When ordered Sc0.25In0.25Al0.5N (space group C2/m) (+1% biaxial strain in the (001) plane) is calculated with MACE-MPA-0 (machine-learned potential), the V/N is 10.5 Å³/atom.
We ran TPSS on Ga2InAsNSb (space group P1) and found that its density of electronic states g(E) within roughly 0.4 eV on either side of the Fermi level is 0.070 states/eV per atom.
When AgPdHf4 (space group Cmmm) is calculated with GGA-PBEsol (remark: without LO-TO splitting), the top zone-centre optical mode is 168 cm^-1.
When Mg6AuGa (space group I4/mmm) is calculated with GGA-PBEsol, the K0 is 48 GPa.
We ran r²SCAN on BiSn2Ca (space group P4/mmm) and found that its lowest Γ-point phonon frequency excluding acoustic modes (imaginary reported as negative) is 36.12 cm^-1.
When WNb5 (space group Cmmm) is calculated with r2SCAN-L, the density of electronic states g(E) within roughly 0.2 eV on either side of the Fermi level is 1.301 states/eV per atom.
In the lab, SnRh (P213) shows a volume of 16.90 Å³/atom (diffraction). We ran DFT-LDA on SnRh (space group P63/mmc) and found that its V/N is 18.3 Å³/atom.
We ran PET-MAD-S 1.6 (machine-learned potential) on Al2O3 (space group R3m) (+3% biaxial strain in the (0001) plane) and found that its strain energy Es is 27.23 meV atom⁻¹ and its mean in-plane stress (negative in compression) is 15.06 GPa.
When hexagonal MoSi2 (+2.4% biaxial strain in the (10-10) plane) is calculated with PET-OMat-S+D3(BJ) (machine-learned potential), the strain energy Es is 22.03 meV atom⁻¹ and the mean in-plane stress (negative in compression) is 10.72 GPa.
We ran DFT-LDA on Ag5Nb (space group P4/mmm) and found that its density of electronic states g(E) within roughly 0.2 eV on either side of the Fermi level is 0.510 states/eV per atom.
When PbSn4S2Se3 (space group Imm2) (at 1 GPa) is calculated with OFR2, the calculated electronic band gap is 0.00 eV.
When ordered In0.25Al0.75As (space group Amm2) (on the lattice of InAl3P4) is calculated with HSE, the calculated electronic band gap is 1.65 eV.
When Cd4Al (space group Immm) (on the lattice of Mg4Al) is calculated with GGA-PBEsol, the density of electronic states g(E) within roughly 0.2 eV on either side of the Fermi level is 0.353 states/eV per atom.
Measurements on KHSe (R-3m) find a formation enthalpy of -35.9 kcal/mol (298 K). When KHSe (space group Ama2) is calculated with PET-MAD-S 1.6 (machine-learned potential) (remark: doubtful: it relaxed to a cell whose proportions differ from the given one's by over 8%), the formation energy from the elements is -0.74 eV per atom.
We ran LAK on ZnHg2Sn2S5 (space group R3m) (remark: doubtful: it includes the strain energy of another functional's geometry) and found that its formation energy from the elements is -0.29 eV per atom.
When MoN2 (space group Fd-3m) is calculated with BLYP, the V/N is 26.4 Å³/atom.
Experiment gives V2O3 (R-3c) a volume of 9.86 Å³/atom (diffraction). We ran PET-OMat-S (machine-learned potential) on corundum V2O3 (space group R-3c) (remark: doubtful: it relaxed to a cell whose proportions differ from the given one's by over 8%) and found that its V/N is 10.7 Å³/atom.
When RuNbTa2 (space group P4/mmm) is calculated with rev-vdW-DF2, the V/N is 16.6 Å³/atom.
We ran GGA-PBEsol on ordered Mg0.4Zn0.6S (space group R3m) and found that its lowest Γ-point phonon frequency excluding acoustic modes (imaginary reported as negative) is 45.32 cm^-1, its average lattice thermal conductivity at 300 K is 14.26 W m-1 K-1, its in-plane (⊥ c) lattice thermal conductivity at 300 K is 16.84 W m-1 K-1, its c-axis lattice thermal conductivity at 300 K is 9.090 W m-1 K-1 and its average κL at 300 K (isotopically pure) is 14.93 W m-1 K-1.
We ran vdW-DF2 on Al2B4N3P3 (space group C222) and found that its calculated electronic band gap is 0.76 eV.
We ran PBEsol+D3(BJ) on BeCd4SeTe4 (space group R3m) and found that its calculated direct gap Eg,dir is 0.522 eV.
We ran rVV10 on ordered WS1.5Te0.5 (space group Imm2) (remark: doubtful: the gap is so narrow that the bands may be inverted) and found that its conduction-band effective mass is 0.45 m₀.
Experiment gives La2O3 (P-3m1) a band gap of 5.7 eV. We ran SCAN on La2O3 (space group P42/mcm) and found that its calculated electronic band gap is 1.64 eV.
When La3CoSn (space group Pm-3m) is calculated with OFR2, the calculated electronic band gap is 0.00 eV.